DFT results

Gd2O3 (gadolinium oxide) in Pbca
functional: DFT-HSE06
atomic volume: 15 Å³ per atom
expt.: Gd2O3 (Ia-3): volume = 15.70 Å³/atom (diffraction)

Al5Ta24Se49 in Cm
functional: r²SCAN+D4
atomic volume: 22 Å³ per atom

HgOsO4 in Cmmm
functional: DFT-r2SCAN
atomic volume: 13 Å³ per atom

Rh3Bi2 in C2/m, no spin
functional: r²SCAN+rVV10
atomic volume: 20 Å³ per atom

InCl (indium(I) chloride) in Cmcm
functional: DFT-r2SCAN
atomic volume: 30 Å³ per atom
expt.: InCl (P213): volume = 29.56 Å³/atom (diffraction)

TiRu4Ga3 in I4/mmm
functional: DFT-r2SCAN
atomic volume: 14 Å³ per atom

LiRhGeO4 in P4122
functional: DFT-HSE06
atomic volume: 10 Å³ per atom

RbNi2P4 in I4/mmm
functional: DFT-PBEsol
atomic volume: 17 Å³ per atom

ScInAl2O6 in P-3m1
functional: DFT-r2SCAN
atomic volume: 11 Å³ per atom

BaLaH2OCl in P4/nmm
functional: r²SCAN+rVV10
atomic volume: 19 Å³ per atom

RbInSb in C2/m
functional: r²SCAN+rVV10
atomic volume: 35 Å³ per atom

CsCdBr3 in Pm-3m
functional: DFT-r2SCAN
atomic volume: 34 Å³ per atom
expt.: CsCdBr3 (P63mc): volume = 34.87 Å³/atom (293 K, diffraction)

Hf2Tl2N in P-3m1
functional: DFT-r2SCAN
atomic volume: 19 Å³ per atom

CuPd7O12 in P2/m
functional: DFT-r2SCAN
atomic volume: 11 Å³ per atom

Sr2ZnGe3(PO4)6 in P1
functional: DFT-r2SCAN
atomic volume: 12 Å³ per atom

CaSn2S3 in P-3m1
functional: r²SCAN+rVV10
atomic volume: 24 Å³ per atom

Ca4N2Cl in R-3m
functional: DFT-r2SCAN
atomic volume: 21 Å³ per atom

Ag8In3O6 in P-3
functional: DFT-r2SCAN
atomic volume: 15 Å³ per atom

K16Mg15AlTe16SCl15 in P1, spin-unpolarized
functional: r²SCAN+rVV10
atomic volume: 30 Å³ per atom

MgAl2SnSb4 in I-4
functional: DFT-r2SCAN
atomic volume: 32 Å³ per atom

Pa4Ge3 in I-43d
functional: DFT-PBEsol
atomic volume: 22 Å³ per atom

Sr3O2(OH)2 in R-3m
functional: r²SCAN+rVV10
atomic volume: 14 Å³ per atom

Y4HfN5 in I4
functional: DFT-r2SCAN
atomic volume: 14 Å³ per atom

LiHf2ZrRu2Ir3Al2Si in P3m1
functional: DFT-r2SCAN
atomic volume: 15 Å³ per atom